We ran PBEsol on Sr2BiTaO6 [P4/mmm, No. 123] and found that its volume is 15 Å^3/atom.
When CoNiSi4 [R-3m, No. 166] is calculated with r2SCAN, the volume is 13 Å^3/atom.
We ran PET-MAD-S 1.6 (machine-learned potential) on Al2PBi [R-3m, No. 166] and found that its volume is 21 Å^3/atom.
When cubic BaSnO3 [Pm-3m] (started as P4mm) is calculated with MACE-MPA-0 (machine-learned potential), the volume is 15 Å^3/atom. As measured, it has a volume of 13.87 Å³/atom (diffraction).
When Sn3S2Se4 [P3m1, No. 156] is calculated with r2SCAN+D3(BJ), the volume is 25 Å^3/atom.
We ran r2SCAN+D3(BJ) on CdSn2ZnO4 [Imm2, No. 44] (pressurized to 3 GPa) and found that its volume is 15 Å^3/atom.
We ran PBEsol on Pb2GeSn [P-6m2, No. 187] and found that its volume is 33 Å^3/atom.
When rhombohedral CsGeBr3 is calculated with LDA, the volume is 32 Å^3/atom.
We ran LDA on In3GaAs4 [R3m] (+1.6% biaxial strain in the (0001) plane) and found that its volume is 27 Å^3/atom.
When LaTeCl [P4/nmm, No. 129] (uniaxially strained by -3.6% along [110]) is calculated with r2SCAN, the volume is 28 Å^3/atom.
When Re3MoO12 [Im-3m] is calculated with LDA, the volume is 13 Å^3/atom.
When TiMo [R-3m, No. 166] is calculated with SevenNet-0 (machine-learned potential) (remark: doubtful: it relaxed to a cell whose proportions differ from the given one's by over 8%), the volume is 17 Å^3/atom.